Computed values

With r2SCAN, we obtain for a neutral Y vacancy defect (site 3 of 4) in Ge₈MnY₄ (Pmm2, no. 25) (supercell of 26 atoms) a mean density of states in a window of roughly ±0.4 eV centred on EF of 0.439 states/eV per atom, a spin polarization ratio near the Fermi energy of -16.42 %, a net spin magnetic moment per cell of 7.369 μ_B and a maximum site-projected spin moment of 3.462 μ_B.

Calculations on Cd₃S₂Te₃Zn₂ (R3m, no. 160) with Stillinger-Weber (force field) yield a lowest Γ-point phonon frequency excluding acoustic modes (imaginary reported as negative) of 35.85 cm⁻¹.

With WC, we obtain for a neutral Mg interstitial in Ba3SrMg8 (R3m) (48-atom cell) a mean density of states in a window of roughly ±0.4 eV centred on EF of 0.822 states/eV per atom.

Calculations on Sc4CSe3 (Cmmm) with HSE06 yield a calculated E_gap of 0.00 eV.

With PBEsol, we obtain for a (010) film of Al₅Fe₆Mn (thickness ≈ 12 Å, indexed as {110} in the underlying cubic cell, Mg substituted for the outermost Al) a magnetic moment of 0.73 μ_B/atom.

With PBEsol, we obtain for a neutral Br vacancy defect (site 1 of 2) in Br₆In₂KSc (R3, no. 146) (supercell of 30 atoms) a maximum host-atom displacement of 2.866 Å.

Calculations on InPd₃Sn₂ (C2/m, no. 12) with r2SCAN yield a mean density of states in a window of roughly ±0.4 eV centred on EF of 0.434 states/eV per atom.

With PBEsol, we obtain for CaMgZn2Se4 (Amm2) an average volume per atom of 27.4 Å^3/atom.

With r2SCAN, we obtain for the (110) facet of La₄Mg₃Y (P4/mmm, no. 123) (10.9 Å thick film) a specific surface energy of 0.82 J m⁻².

Calculations on Ag2CdSiS2Se2 (Fmm2) with optPBE-vdW yield a hole eff. mass (directional harmonic avg.) of 0.696 m₀.

Calculations on a neutral Cu interstitial defect in AgO₇P₂Sc (C2, no. 5) (supercell of 33 atoms) with HSE06 (remark: doubtful: a missing or small moment may come from starting with too little spin, or none) yield a calculated widest band gap in the vicinity of the Fermi level of 3.603 eV, a calculated energy gap between occupied and unoccupied states of 0.000 eV, a net spin magnetic moment per cell of 0.000 μ_B and a maximum site-projected spin moment of 0.000 μ_B.

With LDA, we obtain for Co₆Ge₄ScSi₂ (P6/mmm, no. 191) a mean density of states in a window of roughly ±0.4 eV centred on EF of 0.681 states/eV per atom.

Calculations on the (101̄0) facet of CdCuGd (P6̄2m, no. 189) (12.8 Å thick film) with PBEsol yield a WF of 3.20 eV.

With MS1, we obtain for Bi substituting for Ti (11-fold site) in Ti (P6/mmm) (1 in 36) (remark: doubtful: it includes the strain energy of another functional's geometry) a substitution energy of 0.17 eV.

Calculations on the (001) facet of Ni₈W (I4/mmm, no. 139) (3.5 Å thick film) with PBEsol yield a specific surface energy of 2.81 J m⁻².

Calculations on the (100) facet of AgLaPdSn₂ (P4/nmm, no. 129) (6.8 Å thick film) with r2SCAN yield a mean density of states in a window of roughly ±0.2 eV centred on EF of 0.742 states/eV per atom.

Calculations on As substituting for Si in Co3Si (P63/mmc) (1 in 6) with LDA (remark: doubtful: it includes the strain energy of another functional's geometry) yield a substitution energy of 1.05 eV.

With r2SCAN, we obtain for a neutral Ga vacancy defect (next to 4 Au and 6 Cu) in Au₃Cu₇Ga₄ (P1̄, no. 2) (relative to the pure elements, supercell of 28 atoms) a defect formation enthalpy ΔHf of 0.97 eV.

Calculations on the (010) facet of Al₅AsNP₃ (Imm2, no. 44) (3.8 Å thick film) with HSE12 yield an IP of 6.13 eV.

Calculations on AsCrHf (P31m, no. 157) with AM05 yield a mean density of states in a window of roughly ±0.4 eV centred on EF of 0.754 states/eV per atom.

With DD-r2SCANH, we obtain for Ge on the S site in CCuNS (P6₃mc, no. 186) (site fraction 1/8) a calculated widest band gap in the vicinity of the Fermi level of 1.455 eV and a calculated energy gap between occupied and unoccupied states of 0.000 eV. Experimentally, undoped CCuNS (P63mc) has a band gap of 3.6 eV.

With HSE03, we obtain for the (110) facet of Ni₄Pd (I4/m, no. 87) (4.0 Å thick film) a calculated E_gap of 0.00 eV.

With PBEsol, we obtain for Cd4STe3 (Pmn21) a formation enthalpy of -0.43 eV atom⁻¹.

With HISS, we obtain for LaTi₂Zn₉ (C2/m, no. 12) a mean density of states in a window of roughly ±0.4 eV centred on EF of 0.293 states/eV per atom, a spin polarization ratio near the Fermi energy of -4.22 % and a maximum site-projected spin moment of 1.469 μ_B.

With PET-MAD-S 1.6 (machine-learned potential), we obtain for Zr2Ti4TaMoGe4 (I4mm) a formation enthalpy of -0.57 eV atom⁻¹.

With r2SCAN+SOC, we obtain for the (110) facet of Mo₂Ta (P4/mmm, no. 123) (4.5 Å thick film) a WF of 4.52 eV.

With PET-OMat-S (machine-learned potential), we obtain for Ta on the vanadium site in Nb₆PdV (I4/mmm, no. 139) (site fraction 1/4) a substitution energy of -0.16 eV.

With WC, we obtain for Al₅As₄P (Imm2, no. 44) an average volume per atom of 22.7 Å^3/atom.

Calculations on Ba₂NiZn (R3m, no. 160) with SevenNet-0 (machine-learned potential) (remark: without LO-TO splitting) yield an ω_max(Γ) of 132 cm⁻¹.

With PBEsol, we obtain for the (100) surface of La2Rh2Pd (P4/mbm) (3.7 Å film) a mean density of states in a window of roughly ±0.2 eV centred on EF of 0.558 states/eV per atom.

Calculations on a sheet of Ge₂S₃Se₅Sn₂ (Pm, no. 6) (layer count 3) with r2SCAN+D3(BJ) (remark: doubtful) yield an IP of 6.36 eV.

With PBEsol, we obtain for Ru on the Pt site in L12 MnPt₃ (site fraction 1/24) (remark: doubtful) a mean density of states in a window of roughly ±0.4 eV centred on EF of 0.835 states/eV per atom, a spin polarization ratio near the Fermi energy of 38.05 %, a net spin magnetic moment per cell of 31.58 μ_B and a maximum site-projected spin moment of 3.756 μ_B.